Simulation summary

[DFT-r2SCAN] PdIn in C2/m, (100) surface, 12.2 Å film: vacuum work function = 4.29 eV
[DFT-PBEsol] Rh in Fm-3m, Ni substituting for Rh, 1 in 27: energy of substitution = 0.28 eV
[DFT-HSE06] Ta2MoWSi2C6 in Cm, no. 8: ΔEf = 0.22 eV atom⁻¹
[rVV10+SOC] NbVB in I4/mmm, no. 139, (001) surface plane, 19.5 Å film: N(E) within ~0.2 eV of EF = 0.714 states/eV per atom
[PET-OMat-S (machine-learned potential)] MgSc5Cu6 in Immm, no. 71: polycrystalline shear modulus in the Voigt-Reuss-Hill approximation = 35.38 GPa, Hill Young's modulus EH = 92.72 GPa, Poisson's ratio from the Hill-averaged bulk and shear moduli = 0.310, vL (polycrystal) = 5.003 km/s, S-wave velocity of the polycrystalline material = 2.623 km/s, Debye temperature derived from elastic moduli = 339.9 K
[DFT-r2SCAN] Ba2ScTaO6 in Amm2, no. 38, neutral antisite Sc on the Ba sublattice, 30-atom cell, from the pure elements: E_form = 0.94 eV
[DFT-r2SCAN] LiTlZnSe2 in C2/m, neutral Tl-on-Zn antisite, 30-atom cell: average outward relaxation of the first-neighbor shell around the defect = 0.260 Å, displacement d_max of the most displaced host atom = 0.586 Å
[DFT-r2SCAN] Au3InGaSn in P21/m, no. 11, neutral Sn-site vacancy, 24-atom cell, from the pure elements: E_form = 0.72 eV
[TPSS] InSbSe3, Pb at the In position in a sheet, 1 in 4 (remark: doubtful: it includes the strain energy of another functional's geometry): energy of substitution = 0.66 eV
[rev-vdW-DF2] Ge2Te3 in R-3m, no. 166, atomically thin sheet, 2 layers: vacuum work function = 5.05 eV
[DFT-HSE06] copper gallium telluride in P3m1, no. 156, (11-20) surface plane, 4.2 Å film: computed direct band gap = 2.580 eV [observed: bulk CuGaTe2 (chalcopyrite, I-42d): band gap 1.24 eV]
[DFT-HSE06] Cd2Zn3HgS5Te in P1, no. 1: theoretical density = 5.244 g/cm3, average nearest-neighbor distance ⟨dNN⟩ = 2.429 Å, cell length a = 6.638 Å, lattice parameter b = 7.042 Å, cell parameter along the c axis = 7.094 Å, avg. distance from Zn to its 4 NNs = 2.408 Å
[HISS] rutile germania in P42/mnm, no. 136, Te at the Ge position, 1 in 16: computed maximum bandgap in the neighbourhood of the Fermi energy = 2.606 eV, computed electronic gap between occupied and empty levels = 2.606 eV [observed: undoped GeO2 (rutile, P42/mnm): band gap 4.6 eV (single crystal, spectroscopic ellipsometry)]
[optPBE-vdW] kesterite CZTSe in I-4, no. 82, W at the Cu position (site 1 of 2), 1 in 8 (remark: doubtful): M_tot per cell = 0.057 μ_B, maximum site-projected spin moment = 0.044 μ_B
[DFT-r2SCAN] manganese(II) selenide in P63/mmc, no. 194, (11-20) surface plane, 9.4 Å film (remark: not the ground state): N(E) within ~0.4 eV of EF = 0.480 states/eV per atom, spin polarization around the Fermi energy = 21.03 %, maximum site-projected spin moment = 4.123 μ_B
[DFT-PBEsol] Sc4PdGa3 in P4/mmm: C33 = 110.8 GPa, C44 = 65.63 GPa, Poisson's ratio from the Hill-averaged bulk and shear moduli = 0.322, vL (polycrystal) = 5.004 km/s, S-wave velocity of the polycrystalline material = 2.563 km/s, Debye temperature derived from elastic moduli = 326.4 K
[BLYP] SrRhPF in P4/nmm, no. 129, Sb at the P position, 1 in 8: N(E) within ~0.4 eV of EF = 0.418 states/eV per atom
[DFT-r2SCAN] SnGe6 in P-1, no. 2, neutral Ge-site vacancy (site 4 of 6), 28-atom cell, Ge-rich (remark: doubtful: it includes the strain energy of another functional's geometry): E_form = 1.87 eV
[DFT-HSE06] Ca2PtAu in Amm2, no. 38, neutral Ca-site vacancy (next to 3 Au and 4 Pt), 24-atom cell: N(E) within ~0.4 eV of EF = 0.289 states/eV per atom
[DFT-r2SCAN] LaScNiS3 in P21/m, no. 11, P at the S position (4-fold site), 1 in 12: energy of substitution = 0.92 eV
[DFT-PBEsol] RhPdAs, film, in (10-10) orientation,, about 11 Å thick (on the ordered crystal's own axes), with Ni for the outermost Pd: N(E) within ~0.2 eV of EF = 0.441 states/eV per atom
[MACE-MPA-0 (machine-learned potential)] Sc3NiZn2 in P4/mmm: C44 = 53.47 GPa, Poisson's ratio from the Hill-averaged bulk and shear moduli = 0.258, vL (polycrystal) = 5.205 km/s, S-wave velocity of the polycrystalline material = 2.974 km/s, Debye temperature derived from elastic moduli = 377.9 K
[MACE-MPA-0 (machine-learned potential)] CsLiHgSe2 in I-4m2, no. 119, Mg at the Li position, 1 in 5: energy of substitution = 0.10 eV
[DFT-PBEsol] MgZnSnO4 in Cm, no. 8, F at the O position (site 5 of 6), 1 in 16: energy of substitution = -0.09 eV
[DFT-HSE06] CsMnBr3 in P63/mmc (remark: not the ground state): bulk modulus B = 12 GPa
[DFT-r2SCAN] MgY2Cu2 in P4/mbm, no. 127: cell length a = 7.669 Å, cell parameter along the c axis = 3.664 Å, theoretical density = 5.073 g/cm3, average nearest-neighbor distance ⟨dNN⟩ = 2.822 Å, smallest interatomic separation = 2.622 Å [observed: a = 7.627, c = 3.741 Å (diffraction)]
[DFT-PBEsol] Fe3Co2Ni3 in P4mm: frequency of the lowest Γ-point optical mode (negative values denote imaginary frequencies) = 73.65 cm⁻¹
[LAK] MgLaRh4 in F-43m, no. 216, neutral antisite Mg on the La sublattice, 24-atom cell, from the pure elements (remark: doubtful: it includes the strain energy of another functional's geometry): E_form = 0.83 eV
[TASK] MgLa2O4 in Cmce, Cu substituting for Mg, 1 in 4: M_tot per cell = 1 μ_B, maximum site-projected spin moment = 0.631 μ_B
[DFT-r2SCAN] Sr3PbSb2O in I4mm: ΔEf = -1.51 eV atom⁻¹
[DFT-PBEsol] InGa5P6 in P2, no. 3, neutral Ga-site vacancy (site 3 of 3), 24-atom cell, from the pure elements: E_form = 4.02 eV
[DFT-r2SCAN] La5NS4 in I4/mmm, no. 139, (100) surface plane, 8.1 Å film: E_surf = 0.93 J/m2